DFT results

Calculations on phenacite-type Ge3N4 with PBEsol yield an a-axis length of 8.056 Å and a c-axis length of 3.085 Å. Measurements on Ge3N4 (P63/m) find a = 8.032 Å (powder diffraction).

Calculations on the neutral Sn vacancy in LuNi4Sn (space group No. 216) (supercell of 24 atoms) with PBE yield a DOS within ~0.4 eV of EF of 0.936 states/eV per atom.

With PW91, we obtain for C49 HfSi2(001) (film 5.5 angstroms in thickness) a work function Φ of 4.16 eV. Experiment gives HfSi2 (Cmcm) a work function of 4.51 eV (298 K).

With AM05, we obtain for B20 MnSi (space group P213) a magnetic moment per atom of 0.44 μB per atom. In the lab, it shows a saturation moment per atom of 0.2 μB (B20, spontaneous moment per Mn; helimagnetic in zero field).

With PBEsol, we obtain for ClHOTi (space group No. 25) a DOS within ~0.4 eV of EF of 0.444 states/eV per atom, a spin polarisation of the electronic states near the Fermi level of 11.67 % and a highest spin magnetic moment among all atomic sites of 0.833 Bohr magnetons.

Calculations on O4RhTa (space group No. 109) with PBEsol yield a formation energy of -2.01 eV/atom.

Calculations on GePdPtSi (space group No. 8) with LDA yield a formation energy of -0.61 eV/atom.

With PBEsol, we obtain for AlN3Sr3(0001) (space group No. 176) (film 8.0 angstroms in thickness) an electron affinity χ of 2.81 eV.